Simulation summary

AlInP2 (space group P-4m2) (biaxial ε_∥ = -1.5%, (100) plane) was studied in r2SCAN, where its calculated band gap equals 1.58 eV. Experiment gives Al0.5In0.5P (alloy, F-43m) a smallest direct gap of 2.69 eV (film, 5 K).
CuLiBa2 (space group P4/mmm) was studied in rev-vdW-DF2, where its calculated band gap equals 0.00 eV.
Within HSE06, WPbBaO6 (space group P312) (at a pressure of 4 GPa) is found to have a calculated band gap of 2.68 eV.
Within HISS, CoZr2Si2 (space group C2/m) (uniaxially strained by +0.8% along [010]) is found to have a calculated band gap of 0.00 eV.
Within rev-vdW-DF2, wurtzite InSb (space group P63mc) (+3.6% shear strain between [1-100] and [0001]) (remark: doubtful: the gap is so narrow that the bands may be crossed or inverted) is found to have a calculated band gap of 0.02 eV. Experiment gives unstrained InSb (cubic, F-43m) a band gap of 0.18 eV (300 K).
Within HSE06, PbTe2 (space group Pa-3) is found to have a calculated band gap of 0.54 eV.
Within DD-PBE0, SnCa2GeSe4 (space group P2/m) is found to have a calculated band gap of 1.46 eV.
Sn2GeC5 (space group P3m1) was studied in r2SCAN-L, where its calculated band gap equals 0.00 eV.
Within r2SCAN, Rh (space group P63/mmc) (+2% biaxial strain in the (0001) plane) is found to have a calculated band gap of 0.00 eV. Measurements on unstrained Rh (Fm-3m) find a band gap of 0 eV (a metal, no gap).
Mo4Ta (space group I4/m) (biaxial ε_∥ = +3.6%, (001) plane) was studied in LDA, where its calculated band gap equals 0.00 eV.
SiGe (space group Pmma) was studied in N12-SX, where its calculated band gap equals 1.06 eV. Measurements on Si0.5Ge0.5 (alloy, amorphous) find an optical gap of 1.43 eV (film, hydrogenated a-Si,Ge:H, about 50 at.% Ge, magnetron sputtered, Tauc plot).
Al3P2Sb (space group I-4m2) (-2% biaxial strain in the (001) plane) was studied in GLLB-SC, where its calculated band gap equals 1.34 eV.
Ta3NbTi2C6 (space group P3m1) was studied in PBEsol+DMFT, where its calculated band gap equals 0.00 eV.
Within BEEF-vdW, 1T-NbSe2 (shear strain of +3.6% between the [11-20] and [0001] directions) is found to have a calculated band gap of 0.00 eV. Experiment gives unstrained NbSe2 (2H, P63/mmc) a band gap of 0 eV (a metal, no gap).
GeO (space group I4/m) was studied in HSE06, where its calculated band gap equals 2.23 eV.
Within HSE06, ZrS (space group P4/nmm) (ε_biax = +2% in the (001) plane, all other strains zero) is found to have a calculated band gap of 0.00 eV. In the lab, unstrained ZrS (NaCl type, Fm-3m) shows a band gap of 0 eV (a metal, no gap).
Ga3In2As2Sb3 (space group Imm2) was studied in HSE06, where its calculated band gap equals 0.29 eV.
Sn2PdLa5 (space group I4/mmm) was studied in LDA (VWN), where its calculated band gap equals 0.00 eV.
NaAgGa2Te4 (space group I-4) (-1.5% biaxial strain in the (001) plane) was studied in MN15-L, where its calculated band gap equals 1.41 eV.
Within evGW@r2SCAN, Tl4Hg2ClF3 (space group C222) is found to have a calculated band gap of 3.27 eV.
NbSnS2Se2 (space group P-6m2) (at 2 GPa) was studied in HSE06+D3(BJ), where its calculated band gap equals 0.00 eV.
Within HSE06, CaBiS2Br (space group C2/m) is found to have a calculated band gap of 2.72 eV.
Within PBEsol, Ga4ZnMgO8 (space group F-43m) is found to have a calculated band gap of 2.80 eV. When Zn0.5Mg0.5Ga2O4 (alloy, spinel, Fd-3m) is measured, the band gap is 4.75 eV (single crystal).
CdHgZn4Se2Te4 (space group C2) was studied in ωB97X, where its calculated band gap equals 5.46 eV.
Within r2SCAN, post-perovskite SnCaO3 is found to have a calculated band gap of 3.33 eV. Experimentally, SnCaO3 (orthorhombic perovskite, Pnma) has a band gap of 4.4 eV.
AgFr2AsCl6 (space group Fm-3m) (biaxial ε_∥ = +1.2%, (001) plane) was studied in DD-RSH-CAM, where its calculated band gap equals 2.99 eV.
GaBP2 (space group R3m) (+3% uniaxial strain along [1-100], other dimensions held) was studied in HSE06+D3(BJ), where its calculated band gap equals 1.12 eV.
Within HLE17, RbIO3 (space group Pmn21) (on the lattice of CsIO3) is found to have a calculated band gap of 3.25 eV. In experiments on unstrained RbIO3 (R3m), the band gap is 4.0 eV (powder).
AlMoNb4 (space group P4/mmm) was studied in r2SCAN+rVV10, where its calculated band gap equals 0.00 eV.
Within r2SCAN, Al2BN2P (space group Imm2) is found to have a calculated band gap of 1.27 eV.
Within HSE06, Au5Mn (space group Cmmm) (lattice parameters set to MnPd5 values) is found to have a calculated band gap of 0.00 eV.
Within mBJ, CdAg2GeS2Se2 (space group Fmm2) is found to have a calculated band gap of 1.18 eV.